DFT results

tetragonal MgC2 [P42/mnm], rhodium dopant on a magnesium site (Rh_Mg), 1 in every 16 substituted
functional: HSE06
lattice constant a: 3.918 Å
lattice constant c: 4.902 Å
change in volume per atom: -1.462 %

KFeO2 [I-42d], Pb substituting for Fe, 1 in 8
functional: B3PW91
calculated widest gap near the Fermi level: 1.929 eV
calculated gap between filled and empty levels: 1.929 eV
net spin moment of the cell: 4 μB
largest spin moment on one atom: 3.926 μB

V3Mo [Fm-3m], (110) surface, 6.4 Å film
functional: PBEsol
work function: 4.87 eV

tetragonal MnTe [I-4m2]
functional: TASK
largest spin moment on one atom: 4.455 μB
measured: MnTe (hexagonal NiAs type, P63/mmc): ordered moment = 4.8 μB (for Mn, neutron diffraction)

Hf4AlGeB2 [Amm2]
functional: r2SCAN
volume: 17.5 Å³/atom

rhombohedral CsClF6 [R-3], (11-20) surface, 7.9 Å slab
functional: HSEsol
calculated band gap: 4.48 eV

GeSeTe [P21/m], sheet, 2 layers
functional: r²SCAN+rVV10
mean distance to the nearest neighbour: 2.621 Å
height between the outermost atoms: 8.111 Å
mean spacing of the layers: 5.112 Å

cubic ReKCl6 [Fm-3m]
functional: TM
magnetic moment: 0.25 μB/atom

trigonal SnTi2Ba3O9 [P-3m1], neutral oxygen vacancy (V_O) (next to 2 Ti), pure-element reservoirs, 30-atom supercell
functional: PBEsol
formation energy: 5.81 eV

monoclinic Ag3Au2 [C2/m], neutral gold vacancy (V_Au), 30 atoms per supercell
functional: HSE06
density of states within about 0.4 eV of the Fermi level: 0.217 states/eV per atom

tetragonal GaCo4Mn3 [I4/mmm], (1 0 0) surface, 9.9 Å slab
functional: PBEsol
surface energy: 2.67 J/m2

hexagonal AlMgCa [P-62m], (10-10) surface, 20.3 Å slab
functional: LDA
work function: 3.24 eV